{"formula": "CuScHfS4", "sg": "Imma", "xc": "r2SCAN", "volume per atom [Å3/atom]": 20.0}
{"formula": "Ba2Zn2As2O", "sg": "C2/m", "xc": "r2SCAN", "volume per atom [Å3/atom]": 22.8}
{"formula": "Sc2Zr5O13", "sg": "R3", "xc": "r2SCAN", "volume per atom [Å3/atom]": 11.5}
{"formula": "Mg2Ga2Se2S3", "sg": "P-3m1", "xc": "r2SCAN+rVV10", "volume per atom [Å3/atom]": 21.3}
{"formula": "Ag2ZnSnTeS3", "sg": "Cm", "xc": "r2SCAN+rVV10", "volume per atom [Å3/atom]": 24.4}
{"formula": "CaW2O6", "sg": "P1", "xc": "r2SCAN+U", "volume per atom [Å3/atom]": 12.6}
{"formula": "Fe2Mo3O8", "sg": "Cmc21", "xc": "r2SCAN+U", "volume per atom [Å3/atom]": 11.3, "measured": "Fe2Mo3O8 (P63mc): volume 11.16 Å³/atom (diffraction)"}
{"formula": "strontium oxychloride", "sg": "P63mc", "xc": "r2SCAN+rVV10", "volume per atom [Å3/atom]": 25.1, "measured": "volume 25.33 Å³/atom (293 K, diffraction)"}
{"formula": "Sc5Si3", "sg": "P63/mcm", "xc": "r2SCAN", "volume per atom [Å3/atom]": 19.6}
{"formula": "Ba2Mg2B2TeO10", "sg": "Cmce", "xc": "r2SCAN", "volume per atom [Å3/atom]": 12.3}
{"formula": "chalcopyrite magnesium silicon nitride", "xc": "r2SCAN", "volume per atom [Å3/atom]": 10.6}
{"formula": "ordered ZrSe0.5S1.5", "sg": "C2/m", "xc": "r2SCAN+rVV10", "volume per atom [Å3/atom]": 24.2}